First-principles data

Compound & Symmetry & System & Method & Remark & Result & observed \\
\hline
Zn3Bi & I4/mmm, #139 & - & PET-OMat-S (machine-learned potential) & - & cell volume per atom 20.9 A^3/atom & - \\
Cs4SnPb3Br12 & Im-3m & - & PBEsol & - & formation energy from the elements -1.39 eV per atom & - \\
AlInGa2S6 & R3, #146 & - & PBEsol & - & calculated E_g 0.91 eV & - \\
Sr2ZrSnO6 & P4/mmm, #123 & - & PW91 & - & calculated E_g 2.80 eV & - \\
Pb3Sn3STe5 & Pmmm, #47 & -0.75% uniaxial strain along [001] & r2SCAN & - & longest Te–X distance (X = first-shell neighbor) 3.267 angstrom; average lateral strain 0.208 % & - \\
MoGeSi & I4mm, #107 & +0.8% biaxial strain in the (001) plane & RPBE & doubtful: the average over energy may be far from the value at the Fermi level itself, and can even change the other way & electronic density of states near the Fermi level (within about 0.2 eV) 0.143 states/eV per atom & - \\
WSiC2 & Pmn2_1, #31 & +2.25% biaxial strain in the (010) plane, other dimensions held & PBEsol & - & electronic density of states near the Fermi level (within about 0.2 eV) 0.476 states/eV per atom; E_strained − E_unstrained 17.79 meV per atom; average of the two in-plane principal stresses (tension taken as positive) 10.67 GPa & - \\
Ba2BiNbO6 & Amm2, #38 & - & HSEsol & - & calculated smallest direct gap 1.454 eV & Ba2BiNbO6 (double perovskite, R-3): smallest direct gap 3.24 eV (film, UV-vis transmission and reflection) \\
SrSc2TiO6 & Pmc2_1, #26 & - & PBEsol & - & cell volume per atom 11.6 A^3/atom & - \\
wolframite-type InNbO4 & - & +5.4% shear strain between [001] and [010] & PET-OMat-S+D3(BJ) (machine-learned potential) & - & E_strained − E_unstrained 7.138 meV per atom; stress in shear 3.380 GPa & - \\
BaSO4 & Cmcm, #63 & - & PBEsol & - & Voigt–Reuss–Hill shear modulus 17.13 GPa; Young's modulus (Voigt–Reuss–Hill average) 46.01 GPa; polycrystalline Poisson's ratio ν (Hill average) 0.343; speed of sound (longitudinal, polycrystalline) 4.293 km s⁻¹; transverse acoustic velocity v_T in polycrystalline form 2.100 km s⁻¹ & BaSO4 (barite, Pnma): shear modulus 23.8 GPa, Young's modulus 57.8 GPa (polycrystal, natural massive barite), Poisson's ratio 0.32 (isotropic polycrystal average), longitudinal speed of sound 4.49 km/s (isotropic polycrystalline average), transverse speed of sound 2.27 km/s (isotropic polycrystal average) \\
InGa3AlSb5 & Imm2, #44 & -2.4% biaxial strain in the (001) plane & PBE & - & longest In–X distance (X = first-shell neighbor) 2.815 angstrom; strain perpendicular to the (001) plane 2.167 % & - \\